First-principles data

Q: What does PBEsol give for hexagonal lanthanum oxysulphide in P-3m1 (at 8 GPa)?
A: The θ_D^el is 391.3 K.

Task: estimate the PBEsol result for GaAlSb2 in P-4m2.
Answer: θ_D^el 267.3 K

Q: What does PBEsol give for NiCoSi2 in P4/mmm?
A: The θ_D^el is 395.1 K.

Measurements on LaSe (Fm-3m) find a Debye temperature of 231 K (calorimetric, low-temperature specific heat).
Q: What does PBEsol give for rock-salt LaSe in Fm-3m?
A: The θ_D^el is 253.7 K.

In experiments on AlN (P63mc), the Debye temperature is 1150 K (298 K).
Q: What does PBEsol give for aluminium nitride?
A: The θ_D^el is 915.8 K.

Q: What does PBEsol give for TiAgIr2 in P4/mmm?
A: The θ_D^el is 378.9 K.

Q: What does PBEsol give for L10 PtZn?
A: The θ_D^el is 304.0 K.

When Pt (Fm-3m) is measured, the Debye temperature is 233 K (calorimetric).
Q: What does r2SCAN give for platinum?
A: The θ_D^el is 217.2 K.

Task: estimate the AM05 result for B2 TiRu.
Answer: θ_D^el 505.9 K

Task: estimate the PBEsol result for HfSnC2 in P-4m2.
Answer: θ_D^el 320.3 K

Task: estimate the PBEsol result for AgCuAl in P3m1.
Answer: θ_D^el 312.0 K

Q: What does PBEsol give for TaVC2 in R3m?
A: The θ_D^el is 418.9 K.